First-principles data

According to r2SCAN, PdPt<sub>2</sub>AgO<sub>6</sub> in #65 ((001) plane strained biaxially by +0.8%) has a computed band gap of 0.0 eV.
According to PET-OMAD-S (machine-learned potential), CaC2-III in C2/m has an atomic volume of 16 Å³/atom. Experimentally, CaC2 (P-1) has a volume of 16.32 Å³/atom (diffraction).
At the PBEsol level, SmNiSi in #109 shows a formation energy per atom of -0.6 eV atom⁻¹.
At the PBEsol level, La5Cd2Sn in I4/mcm (remark: without LO-TO splitting) shows a highest optical phonon frequency at Γ of 140 cm-1.
At the MACE-MPA-0 (machine-learned potential) level, Zr<sub>2</sub>AuAl in #139 shows an atomic volume of 19 Å³/atom.
At the PBEsol level, Sr3In3Ge2TaO14 in P321 shows a computed smallest direct gap of 2.791 eV.
At the HSEsol level, Li<sub>6</sub>AsBi in #187 shows a computed smallest direct gap of 1.656 eV and a hole effective mass (harmonic mean over directions) of 0.310 m0.
At the LDA (VWN) level, TiMnSb in #129 ([001]–[100] shear strain: +3.38%) shows a computed band gap of 0.0 eV.